Simulation summary

monoclinic ordered Ta0.2Nb0.8N [C2/m], under 10 GPa pressure by MACE-MPA-0 (machine-learned potential) -> volume 10.8 Å³ per atom
trigonal tellurium [P3_121], (0001) in-plane biaxial strain of -1% by CHGNet 0.3.0 (machine-learned potential) (remark: doubtful: it relaxed to a cell whose proportions differ from the given one's by over 8%; without LO-TO splitting) -> highest zone-center phonon frequency 147 cm⁻¹ [measured: unstrained Te (P3221): highest zone-centre phonon = 141 cm⁻¹ (Raman at room temperature)]
CuGeO2 [P4/nmm] by DFT (LDA) -> density of states within about 0.2 eV of the Fermi level 0.287 states/eV per atom
tetragonal BaCaTiO4 (barium calcium titanium oxide) [I4mm], (100) in-plane biaxial strain of +0.8% by rigid-ion Morse (force field) -> volume 14.1 Å³ per atom
monoclinic MgPdTe4 (magnesium palladium telluride) [P2_1/c] by PET-MAD-S 1.6 (machine-learned potential) -> volume 27.5 Å³ per atom
w-boron nitride [P6_3mc], ε_[0001] = -3%, uniaxial by DFT (LDA) -> lattice constant a 2.528 Å, lattice constant c 4.050 Å, density 3.677 g/cm³, mean distance to the nearest neighbour 1.521 Å, shortest distance from B to its first shell of neighbours 1.521 Å, longest distance from B to its first shell of neighbours 1.544 Å [measured: unstrained BN (wurtzite, P63mc): a = 2.55 Å (300 K), density = 3.47 g/cm³ (calculated from X-ray data)]
paraelectric LiNbO3 [R-3c] by DFT (PBEsol) -> lattice constant a 5.179 Å, lattice constant c 13.64 Å, density 4.648 g/cm³, mean distance to the nearest neighbour 1.968 Å, shortest distance from Li to its first shell of neighbours 1.965 Å, longest distance from Li to its first shell of neighbours 1.965 Å [measured: a = 5.138, c = 13.499 Å (diffraction); LiNbO3 (trigonal 3m, R3c): density = 4.64 g/cm³ (single crystal)]
monoclinic CrCsP2Te7 [C2], ε_[100] = -1%, uniaxial by DFT (PBE) -> calculated band gap 0.29 eV
orthorhombic B3N2P [Imm2], shear strain of +1.5% between the [001] and [100] directions by DFT (PBE) -> lowest optical phonon at the zone centre (negative if imaginary) 367.7 cm⁻¹
monoclinic ScGa2AlO6 (scandium gallium aluminum oxide) [Cm], (001) in-plane biaxial strain of +1.5% by DFT (LDA) -> energy relative to the unstrained cell 4.779 meV/atom, mean in-plane stress, positive in tension 4.897 GPa
tetragonal niobium dioxide [I4_1/a], under biaxial strain of +1.5% in the (001) plane, other dimensions fixed by MACE-MPA-0 (machine-learned potential) -> energy relative to the unstrained cell 6.812 meV/atom, mean in-plane stress, positive in tension 5.731 GPa
hexagonal PtCu intermetallic [P-6m2] by PW91 -> formation energy -0.14 eV per atom
cubic Li2PdSb (lithium palladium antimonide) [F-43m] by DFT (PBEsol) -> lowest optical phonon at the zone centre (negative if imaginary) 131.5 cm⁻¹
tetragonal LaYAl2O6 (lanthanum yttrium aluminum oxide) [I-42m], under uniaxial strain of -3.6% in the [100] direction, other dimensions fixed by DFT (PBEsol) -> mean electron effective mass 0.61 electron masses
Mn3GaN [Pm-3m], no spin by DFT (PBE) -> density of states within about 0.4 eV of the Fermi level 1.440 states/eV per atom, energy relative to the ferromagnetic start 129.2 meV per Mn atom
monoclinic HfZr4NbN6 (hafnium zirconium niobium nitride) [Cm], (001) in-plane biaxial strain of -1.5% by DFT (PBEsol) -> density of states within about 0.4 eV of the Fermi level 0.332 states/eV per atom, energy relative to the unstrained cell 10.25 meV/atom, mean in-plane stress, positive in tension -9.643 GPa